Q: What does r2SCAN+D3(BJ) give for tetragonal BeO in P4₂/mnm ((110)-plane biaxial strain: +1.5%)?
A: The volume is 7.2 Å³ per atom.
In experiments on unstrained BeO (P42/mnm), the volume is 6.97 Å³/atom (diffraction).

Task: estimate the PBEsol result for Ba2TaO4 in I4/mmm (at 6 GPa).
Answer: volume 15.0 Å³ per atom